Calculated properties

Crystal & Symmetry & Theory & Heat of formation [eV/atom] & measured \\
\hline
hexagonal BaRh3B2 & P6/mmm, hexagonal & GGA-PBE & -0.43 & - \\
orthorhombic Ni5Al3 & Cmmm, orthorhombic & r²SCAN & -0.56 & - \\
orthorhombic Ca3Al2Ge2 & Immm, orthorhombic & r²SCAN & -0.61 & - \\
rhombohedral NaCa3F6 & R-3m, rhombohedral & rev-vdW-DF2 & -3.62 & - \\
MgIn2 & I41/amd & r²SCAN & -0.09 & - \\
tetragonal CaIn4Pb4 & I4/mmm, tetragonal & r²SCAN & -0.12 & - \\
hexagonal Laves phase HfAl2 & - & r²SCAN & -0.51 & - \\
Na2SnI4 & Cmcm & r2SCAN+rVV10 & -1.05 & - \\
V2C & Pbcn & r²SCAN & -0.56 & V2C (phase not stated): formation enthalpy -147.4 kJ/mol \\
orthorhombic PTeO4F & Ima2, orthorhombic & r2SCAN+rVV10 & -1.92 & - \\
RbNbOBr4 & C2 & r2SCAN+rVV10 & -1.72 & - \\
tetragonal CsRuCuAs2 & I-4m2, tetragonal & r²SCAN & -0.36 & - \\
hexagonal BaCu3Te3 & P63/m, hexagonal & r²SCAN & -0.56 & - \\
tetragonal NbMoN & P4/nmm, tetragonal & optB86b-vdW & -0.92 & - \\
orthorhombic Li3PO4 & Pnma, orthorhombic & r²SCAN & -2.58 & Li3PO4 (Pmn21): formation enthalpy -2096 kJ/mol (powder, 298.15 K, evaluated thermochemical data) \\
orthorhombic NaSCN & Pnma, orthorhombic & r²SCAN & -0.45 & formation enthalpy -39.94 kcal/mol (298 K) \\